r2SCAN run on zircon-type lutetium phosphate finished: low-frequency dielectric constant = 8.8
r2SCAN+rVV10 run on Ruddlesden–Popper Ti3Sr4O10 finished: low-frequency dielectric constant = 156.1; vs experiment: static permittivity 76.1 (Ruddlesden-Popper n=3, ceramic, 300 K, dielectric measurement)
r2SCANh run on Ta6SrO16 in Cm finished: low-frequency dielectric constant = 52.3
r2SCAN run on HgCd4Te5 in I-4 finished: low-frequency dielectric constant = 12.7
HSEsol run on chalcopyrite cadmium silicon arsenide in I-42d finished: low-frequency dielectric constant = 12.7
r2SCAN run on RbK2HoP2O8 in P-3m1 finished: low-frequency dielectric constant = 9.1
r2SCAN+D4 run on AlGeTe3 in P-31m finished: low-frequency dielectric constant = 13.9
r2SCAN run on BeSiP2 in I-42d finished: low-frequency dielectric constant = 9.8
r2SCAN0 run on beta-HfB2O5 finished: low-frequency dielectric constant = 10.2
r2SCAN+U, with HSE06's ε∞ run on V4MgO10 in Amm2 finished: low-frequency dielectric constant = 10.7
PBE0 run on TaBO4 in I41/amd finished: low-frequency dielectric constant = 13.4
r2SCANh run on InSr2LiB4O10 in P21/c finished: low-frequency dielectric constant = 9.1